Calculated properties

At the MS2 level, C2 Ca1 K2 O6 (R-3m) shows an elastic stiffness coefficient c33 of 51.6 GPa, an elastic stiffness coefficient c44 of 14.2 GPa and an elastic stiffness coefficient c66 of 43.4 GPa. According to BLYP, yttrium tritelluride (Cmcm) (remark: it relaxed far from the starting structure) has a formation enthalpy of -0.88 eV per atom. According to HSEsol, CuSO4 (Pnma) has a calculated VBM–CBM gap of 3.71 eV. According to RPBE, wurtz-stannite Cu2CdSiS4 has a formation enthalpy of -0.47 eV per atom. According to r²SCAN+rVV10, Na1 O10 Te4 Y1 (P4_2/nbc) has an atomic volume of 16.6 Å³/atom. When it is measured, the volume is 16.82 Å³/atom (298 K, diffraction). At the revPBE+D3 level, antimony selenide iodide (Pnma) shows a lattice parameter a of 8.519 Å, a b lattice parameter of 4.085 Å and a c-axis lattice parameter of 10.245 Å. In experiments on SbSeI (Pnma), a = 8.708, b = 4.131, c = 10.422 Å (on the paper's own axes). At the DFT-HSE06 level, CuB2O4 (I-42d) (on the r2SCAN+U structure) (remark: on the structure from r²SCAN+U, of the electrons alone, at long wavelengths) shows a real part of the refractive index of 1.77 and a double refraction of 0.0234. In experiments on CuB2O4 (I-42d), the refractive index is 1.75 (at 589 nm) and the size of the birefringence is 0.0031 (at 800 nm, 293 K, static birefringence at the 1.55 eV probe energy). According to r²SCAN+rVV10, corrected for spin-orbit coupling, dilead trioxide (P2_1/c) has a calculated lowest direct bandgap of 1.50 eV.